DFT results

We ran DFT (LDA) on ScCu2InO4 (C2/m) and found that its computed minimum vertical band gap is 1.385 eV.

When the wurtzite CdO(11-20) surface (7.3 Å film) is calculated with HSE03, the electron affinity (EA) is 5.0 eV.

When a neutral oxygen self-interstitial (O_i) in byströmite (MgSb2O6) (36-atom cell) is calculated with HSE06@PBE, the computed largest Eg near the Fermi energy is 3.305 eV and the computed energy gap between occupied and unoccupied states is 3.305 eV. Measurements on undoped MgSb2O6 (P42/mnm) find a band gap of 4.05 eV (powder, UV-vis diffuse reflectance).

When the TiSiGe(110) surface (F222, no. 22) (6.3 Å film) is calculated with DFT-PBE, the E_vac − EF is 4.6 eV.

We ran r2SCAN+rVV10 on Fe substituting for Co in TaCo2 (Fd-3m) (1 in 16) (remark: doubtful) and found that its total magnetization of the cell is 24.08 μB.

We ran PET-MAD-S 1.6 (machine-learned potential) on ordered ZnS0.8Se0.2 (R3m, no. 160) and found that its elastic stiffness c44 is 29.26 GPa.

When Pt2CdSn (P-6m2) is calculated with PET-OMAD-S (machine-learned potential), the mean atomic volume is 20 Å^3/atom.

When Sn2GeN4 (I-42d) is calculated with MACE-MPA-0 (machine-learned potential), the ΔEf is 0.1 eV/atom.

We ran DFT (r2SCAN) on a two-dimensional crystal of Sn2TaS5Te (remark: doubtful) and found that its E_vac − EF is 5.5 eV.

When InGa2As2Bi (P3m1, no. 156) is calculated with PBE+D3(BJ), the DOS within ~0.2 eV of EF is 0.195 states/eV per atom.

When a two-dimensional crystal of Sb2Se2Te (R3m, no. 160) (3 layers) is calculated with r2SCAN+D3(BJ) (remark: doubtful), the electron affinity (EA) is 5.5 eV.

We ran AM05 on TaAg2SbO6 (R-3, no. 148) and found that its ΔEf is -1.4 eV/atom.

When the α-Sn(110) surface (Fd-3m, no. 227) (11.7 Å film, hydrogen-capped) is calculated with DFT-PBE, the electron affinity (EA) is 4.4 eV.

We ran DFT-PBE on the scandium aluminum nitride Sc5AlN6 (C2/m, no. 12) and found that its ΔEf is -1.7 eV/atom.

When H4MgCdO4 (C2/m, no. 12) is calculated with r2SCAN+D3(BJ), the computed minimum vertical band gap is 3.621 eV.

We ran DFT (LDA) on a two-dimensional crystal of PbSnSSe and found that its ionization potential is 4.3 eV.

We ran DFT-PBEsol on ordered InSe0.125S0.875 (Cm, no. 8) and found that its ΔEf is -0.5 eV/atom.

When the β-Si3N4(0001) surface (P6_3/m, no. 176) (4.4 Å film) is calculated with HSE06@PBE, the computed minimum vertical band gap is 2.843 eV. Experiment gives bulk Si3N4 (Fd-3m) a band gap of 4.85 eV (powder, soft X-ray emission and absorption).

When B substituting for C (site 2 of 5) in 15R-SiC (R3m) (1 in 20) is calculated with DFT-PBEsol, the substitution energy E_sub is 2.1 eV.

We ran DFT-PBEsol on the Fe-Co-Ni compound FeCoNi2 (Pmmm, no. 47) and found that its mean atomic volume is 11 Å^3/atom.

When the ordered Mg0.5Zn0.5O(010) surface (C2/m, no. 12) (7.5 Å film) is calculated with DFT (r2SCAN), the electron affinity (EA) is 3.6 eV.

We ran DFT (r2SCAN) on a neutral nitrogen self-interstitial (N_i) in Zr3HfCN3 (Amm2, no. 38) (32-atom cell, from the pure elements) and found that its energy of formation is 2.6 eV.

We ran DFT-PBE on a neutral vacant lanthanum site (Va_La) in BeLaSbO (P4/nmm, no. 129) (32-atom cell) (remark: doubtful) and found that its total magnetization of the cell is 0.334 μB and its largest local magnetic moment (spin contribution) is 0.016 μB.

We ran DFT-PBEsol on the (100) surface of Cd4ZnS3Se2 (Imm2) (4.1 Å film) and found that its ionization potential is 5.9 eV.

We ran DFT (r2SCAN) on gallium on the cadmium site (Ga_Cd) (next to 6 Se) in SnCd2SSe2 (P3m1, no. 156) (12.5% Ga) and found that its DOS within ~0.4 eV of EF is 0.135 states/eV per atom.

When indium on the silicon site (In_Si) in ordered Si0.5Ge0.5 (R-3m, no. 166) (1 in 14) is calculated with MACE-MPA-0+D3(BJ) (machine-learned potential), the substitution energy E_sub is 0.9 eV.

We ran DFT-PBE on MgZr3 (Pm-3m) (remark: doubtful) and found that its mean Fermi speed is 2.263 10⁵ m/s.

We ran DFT (LDA) on a neutral S vacancy (site 3 of 5) in a sheet of Sc4SeS5 (30-atom cell) (remark: doubtful) and found that its electron affinity (EA) is 5.3 eV.

When the (11-20) surface of GaAl2P3 (P3m1) (5.8 Å film) is calculated with DFT-PBEsol, the electron affinity (EA) is 5.2 eV.

We ran HSE06@PBE on the (100) face of rubidium gallium fluoride RbGaF4 (I-4m2, no. 119) (7.4 Å film) and found that its computed E_gap is 7.4 eV.

We ran DFT-PBEsol on the (0001) surface of beta-Ge3N4 (P63/m) (7.7 Å film) and found that its ionization potential is 6.0 eV.

We ran DFT-PBEsol on the (110) face of Ni-Cu-Zn compound NiCuZn2 (Pmmm, no. 47) (6.3 Å film) and found that its DOS within ~0.2 eV of EF is 0.453 states/eV per atom.